triclinic AuLa$_3$S$_6$ (#2) (-3.6% (001) biaxial strain, out-of-plane dimension fixed) was studied in DFT-r2SCAN, where its E$_{strain}$ equals 36.36 meV/atom and its mean in-plane stress σ$_∥$ (positive = tensile) equals -6.753 GPa.

rhombohedral elemental gallium (Ga) (#166) was studied in vdW-DF3-opt2, where its electronic DOS in a window of about ±0.4 eV centered on the Fermi energy equals 0.313 states/eV per atom.

Within DFT-PBEsol, tetragonal AsLa$_2$NbO$_8$ (#119) (-1% biaxial strain parallel to (100)) is found to have a calculated band gap of 4.30 eV.

MgCdSi2SbAs3 (P1) was studied in Hartree-Fock, where its bulk modulus K equals 65 GPa.

monoclinic AgAuBa$_2$O$_4$ (#12) was studied in DFT-r2SCAN, where its average nearest-neighbor distance around Au (CN = 2) equals 2.013 Å and its average nearest-neighbor distance around Ag (CN = 2) equals 2.016 Å.

HfVGe2 (Imm2) was studied in DFT-HSE06 (remark: doubtful: it relaxed to a cell whose proportions differ from the given one's by over 8%), where its enthalpy of formation equals -0.15 eV atom⁻¹.

Within DFT-r2SCAN, orthorhombic ordered Sn$_{0.5}$Ge$_{0.5}$ (#53) (uniaxial strain ∥ [010]: +1%) is found to have a lattice parameter a of 4.309 Å, a unit-cell edge length b of 8.806 Å, a cell length c of 6.081 Å, a theoretical density of 5.507 g cm⁻³, an average nearest-neighbor distance of 2.577 Å and a min. Sn–1NN distance of 2.663 Å.

rhombohedral Al$_3$Sr$_2$Zn (#166) was studied in MACE-MPA-0 (machine-learned potential), where its Hill-averaged shear modulus G$_H$ equals 30.95 GPa, its Young's modulus (Voigt–Reuss–Hill average) equals 74.61 GPa, its C11 equals 83.18 GPa, its C12 equals 20.97 GPa, its C13 equals 20.81 GPa and its C33 equals 88.30 GPa.

Within evGW0@PBEsol, monoclinic AgBa$_2$Cd$_2$CuS$_5$ (#8) (+2.25% (001) biaxial strain, out-of-plane dimension fixed) is found to have a calculated smallest valence-to-conduction band gap at the same k-point of 1.601 eV.

Within DFT-r2SCAN, tetragonal Ba$_3$S$_6$Ti$_2$ (#139) (+1% (001) biaxial strain, out-of-plane dimension fixed) is found to have a net magnetic moment μ of 0.15 μB/atom.

monoclinic AgAsCl$_6$K (#5) was studied in DFT-PBEsol, where its minimum optical phonon frequency ω$_{min}$ at the Γ point (imaginary modes negative) equals 28.45 cm^-1.

Within DFT-PBEsol, Zr2WRh (P4/mmm) is found to have a ρ$_{0λ}$ averaged over transport directions of 11.32 10⁻¹⁶ Ω m², an ab-plane ρ × λ of 10.39 10⁻¹⁶ Ω m², a bulk resistivity × MFP, c direction of 13.80 10⁻¹⁶ Ω m², a ν$_{VRH}$ of 0.350, a longitudinal sound speed in the polycrystalline material of 4.883 km s⁻¹ and a polycrystalline transverse sound velocity of 2.346 km s⁻¹.

Within MACE-MPA-0 (machine-learned potential), Ca4Sn2SeS7 (Pm) is found to have a minimum optical phonon frequency ω$_{min}$ at the Γ point (imaginary modes negative) of 57.89 cm^-1.

Within DFT-PBEsol, monoclinic CoPt$_3$ (#12) (+2.4% biaxial strain parallel to (001)) is found to have a minimum optical phonon frequency ω$_{min}$ at the Γ point (imaginary modes negative) of 82.39 cm^-1.

Within PET-OMat-S+D3(BJ) (machine-learned potential), tetragonal H$_4$MgNa$_2$ (#139) is found to have a minimum optical phonon frequency ω$_{min}$ at the Γ point (imaginary modes negative) of 107.2 cm^-1.

fergusonite lutetium orthotantalate (#15) (-0.8% biaxial strain parallel to (001)) was studied in DFT-PBEsol, where its calculated band gap equals 3.94 eV.

orthorhombic CHfZr (#31) was studied in PET-OMat-S (machine-learned potential), where its Hill-averaged shear modulus G$_H$ equals 94.15 GPa, its Young's modulus (Voigt–Reuss–Hill average) equals 237.2 GPa, its ν$_{VRH}$ equals 0.260, its longitudinal sound speed in the polycrystalline material equals 5.590 km s⁻¹, its polycrystalline transverse sound velocity equals 3.185 km s⁻¹ and its Θ$_D$ (elastic) equals 411.5 K.

Within DFT-r2SCAN, Cd2SO (P-4m2) is found to have a theoretical density of 5.531 g cm⁻³, an average nearest-neighbor distance of 2.311 Å, an average nearest-neighbor distance around S (CN = 4) of 2.514 Å and an average nearest-neighbor distance around O (CN = 4) of 2.244 Å.

chalcopyrite BCuS$_2$ (uniaxial strain ∥ [001]: +1.5%) was studied in DFT-HSE06, where its calculated smallest valence-to-conduction band gap at the same k-point equals 2.890 eV. In the lab, unstrained BCuS2 (I-42d) shows a band gap of 3.61 eV (powder, UV-Vis diffuse reflectance).

cubic Hf$_2$MnPd (#225) was studied in DFT-r2SCAN, where its cell volume per atom equals 16.8 Å³ per atom.

Within DFT-HSE06, tetragonal AuB (#129) is found to have a cell volume per atom of 12.2 Å³ per atom.

Rh5CuAl4 (P4/mmm) was studied in SCAN, where its electronic DOS in a window of about ±0.2 eV centered on the Fermi energy equals 0.279 states/eV per atom.

Within vdW-DF-cx, KFrI2 (R-3m) (+1.5% biaxial strain in the (0001) plane) is found to have an E$_{strain}$ of 0.749 meV/atom and a mean in-plane stress σ$_∥$ (positive = tensile) of 0.156 GPa.

ScTaN2 (P63/mmc) was studied in TM, where its enthalpy of formation equals -1.75 eV atom⁻¹.